Crystal; Space group; System; observed; Method; Remark; Result
orthorhombic ClOSc; Pmmn; native Cl interstitial; -; r²SCAN+rVV10 with HSE06 band edges; -; "zero-phonon transition energy for electron capture by the q = 0 defect 3.88 eV; Franck–Condon shift for electron capture at charge 0 1.43 eV; luminescence band maximum for radiative capture of an electron by the defect with charge 0 2.46 eV; FWHM at 300 K of the luminescence from electron capture by a centre of charge 0 0.69 eV"
tetragonal Na3PS4(101) surface; P-421c; terminated by half a layer of Na, with Na beneath, from the bulk band edges; -; DFT (r2SCAN); -; EA 1.79 eV
orthorhombic Al2Ca3Si2(001) surface; Immm; Ca-terminated, with Si beneath; -; DFT (r2SCAN); -; workfunction 2.12 eV
Cu2IrO5; C2/c; -; -; DFT (r2SCAN); -; "D(E_F) with spin-orbit interaction 0.47 per eV per atom; cohesive energy per atom with spin-orbit coupling (SOC) 4.26 eV per atom"
Nb2NiRuSn2; I-42d; N on Sn's site; -; r²SCAN with HSE06 band edges; further charges may be stable; "charge-state transition level (0/+) referenced to the VBM 0.37 eV; charge-state transition level (0/+) under the CBM 0.20 eV"
orthorhombic CaP2Sr2; Ibam; P monovacancy; -; r²SCAN+rVV10 with HSE06 band edges; -; FWHM at 300 K of the luminescence from electron capture by a centre of charge +2 0.32 eV
Heusler Co2NbAl; Fm-3m; (111) surface, ending in Co over Al and, on the other side, ending in Nb over Co; -; DFT (r2SCAN); -; "surface energy γ̄ (mean of top and bottom surfaces) 2.99 J m-2; mean surface stress (f_xx + f_yy)/2 (tension positive) 3.4 N/m"
monoclinic Ag2CdSSe3Sn; Cm; Sr at the Ag position, at the chemical potential limit most favorable to the defect; -; r²SCAN+rVV10 with HSE06 band edges; -; "ΔE_f(q = +1) with the Fermi energy at the VBM 0.83 eV; ΔE_f(q = 0) with the Fermi energy at the VBM 1.64 eV; ΔE_f(q = -1) with the Fermi energy at the VBM 3.20 eV"
tetragonal C4Nb4Sc(110) surface; I4/m; terminated by half a layer of Sc, with NbC beneath; -; DFT (r2SCAN); -; workfunction 2.98 eV
Mo0.65Zr0.35Se2; R3m; substitutionally disordered alloy; -; r²SCAN+rVV10; -; "mean nearest-neighbour Mo–Se distance 2.55 Å; mean nearest-neighbour Zr–Se distance 2.67 Å"
monoclinic GaInO4Zn; P2/m; Li at the Zn position complexed with Li at the Zn position, compositionally ordered alloy; -; PBE0; the host may rearrange around Li_Zn–Li_Zn(0); charge-state transition level (-/0) referenced to the VBM 1.06 eV
monoclinic HO4RbS; Pc; Sr at the Rb position, 2a (0.25, 0.42, 0.33), allowed μ_i giving the lowest defect ΔH_f; -; r²SCAN with HSE06 band edges; further charges may be stable; "ΔE_f(q = +1) with the Fermi energy at the VBM -2.16 eV; ΔE_f(q = 0) with the Fermi energy at the VBM 2.08 eV"
orthorhombic AsS3Sc; Pnma; native As interstitial; -; r²SCAN+rVV10 with HSE06 band edges; further charges may be stable; "charge-state transition level (+/3+) referenced to the VBM 1.20 eV; charge-state transition level (+/3+) under the CBM 0.40 eV"
Au3SnP7; P21/m; P vacancy, site 2e at 0.26 0.25 0.71; -; r²SCAN with HSE06 band edges; further charges may be stable; "charge-state transition level (-/0) referenced to the VBM 0.13 eV; charge-state transition level (-/0) under the CBM 0.34 eV; charge-state transition level (2-/-) referenced to the VBM 0.15 eV; charge-state transition level (2-/-) under the CBM 0.32 eV; charge-state transition level (3-/2-) referenced to the VBM 0.34 eV; charge-state transition level (3-/2-) under the CBM 0.14 eV"
monoclinic AlF5Sr; P21/c; -; -; r²SCAN with HSE06 band edges; only lower bounds; p-type doping limit above the VBM 0.62 eV
triclinic O13V7; P-1; -; volume 9.93 Å³/atom (diffraction); r²SCAN+U; -; atomic volume 10.1 Å³ per atom
diamond cubic Si; Fd-3m; Pt on Si's site next to interstitial Li; -; hybrid DFT (HSE06); -; "E_b (Fermi level at the valence band maximum, isolated defects minus complex) -0.08 eV; E_b (Fermi level in the middle of the gap, isolated defects minus complex) 0.45 eV; E_b (Fermi level at the conduction band minimum, isolated defects minus complex) 0.99 eV; E_b (neutral pair from neutral constituents, isolated defects minus complex) 1.02 eV"
orthorhombic BaCaO7V2(001) surface; Pnma; O-terminated, with O and O beneath; -; DFT (r2SCAN); -; surface formation energy 0.40 J m-2
3C-CSi; -; interstitial vanadium diffusion, charge state 0, unpaired electrons: 5; -; CCSD(T) embedded in RPA+; "In r2SCAN, at the highest saddle, a mostly filled level lies 0.13 eV above the host's conduction edge, so with that method's gap the defect may not hold this charge there; If the spin changes on the way, to 3 unpaired electrons, the barrier in r2SCAN could be as low as 2.88 eV; If the spin changes on the way, to 3 unpaired electrons, the barrier in HSE06 could be as low as 2.90 eV; If the spin changes on the way, to 1 unpaired electrons, the barrier in r2SCAN in the smaller cell could be as low as 3.09 eV; this method missed its lab check"; 3D migration barrier 3.93 eV
triclinic Cl9InLiNb3(100) surface; P-1; Li-terminated, with In beneath, from the bulk band edges; -; hybrid DFT (HSE06); -; ionization energy 5.13 eV
trigonal GeO6SrW(11-22) surface; P312; terminated by half a layer of O, with O, half a layer of O and SrGeW beneath, from the bulk band edges; -; DFT (r2SCAN); -; EA 5.38 eV
monoclinic C8H8Cu2N8; P21/c; H monovacancy, on the 4e position, fractional coordinates 0.07, 0.01, 0.85; -; r²SCAN+rVV10 with HSE06 band edges; further charges may be stable; "E_ZPL (hole capture, initial charge -1) 2.71 eV; reorganisation energy λ for hole capture by a centre of charge -1 0.40 eV; mean phonon energy of the q → q + 1 hole-capture transition with q = -1 108 meV; ΔE_b (classical, nonradiative hole capture, q = -1) 3.32 eV; peak emission energy E_em for hole capture at charge -1 (if radiative) 2.31 eV; emission linewidth at 300 K for hole capture by the -1 charge state 0.50 eV"
Sr4BiI5; C2/m; C on Bi's site; -; r²SCAN+rVV10 with HSE06 band edges; further charges may be stable; "no. of unpaired e⁻ (charge 0) 1; no. of unpaired e⁻ (charge -1) 0.00"
monoclinic O6WY2(013) surface; -; terminated by half a layer of O, with O beneath, from the bulk band edges; -; hybrid DFT (HSE06); -; ionization energy 7.82 eV
monoclinic O2Zr; P21/c; O monovacancy complexed with F at the O position; -; hybrid DFT (HSE06); shallow levels aren't counted; "max. stable charge state 3 e; lower limit of the stable charge-state range -1 e"
tetragonal Pt2SbY5(001) surface; I4/mcm; terminated by half a layer of Sb, with 2 Y beneath; -; DFT (r2SCAN); -; average surface stress (f_xx + f_yy)/2 (positive in tension) -0.4 N/m
MgAl0.5Rh1.5O4; Fd-3m; substitutionally disordered alloy; -; DFT (r2SCAN); -; "energy of mixing -3.2 meV atom⁻¹; alloy interaction parameter -0.060 eV per shared site; mass density 5.67 g cm⁻³; relative volume deviation from Vegard's law 0.0 %"
monoclinic C2H4LiO5P(021) surface; P21/c; terminated by half a layer of H, with LiO beneath; -; r²SCAN+rVV10; -; "occupied surface-state energy relative to the VBM 0.20 eV; energy separation of unfilled surface states below the conduction-band bottom 0.17 eV; average surface stress (f_xx + f_yy)/2 (positive in tension) 0.1 N/m"
hexagonal MnSn(10-11) surface; P6/mmm; Sn-terminated, with MnSn beneath and, on the other side, terminated by 2 Mn, with Sn beneath; -; DFT (r2SCAN); -; "surface energy γ̄ (mean of top and bottom surfaces) 1.09 J m-2; mean surface stress (f_xx + f_yy)/2 (tension positive) 0.5 N/m"
TmFeO3; Pnma; (100) surface, ending in 2 O over Tm, from the bulk band edges; -; r²SCAN+U; 4f levels left out; EA 3.58 eV
cubic FePd7(110) surface; Fm-3m; terminated by half a layer of Pd, with FePd3 beneath; -; DFT (r2SCAN); -; workfunction 4.69 eV
wolframite-type GaO4Ta; -; Mg at the Ga position; -; r²SCAN with HSE06 band edges; -; "no. of unpaired e⁻ (charge +1) 0.00; no. of unpaired e⁻ (charge 0) 1; no. of unpaired e⁻ (charge -1) 0.00"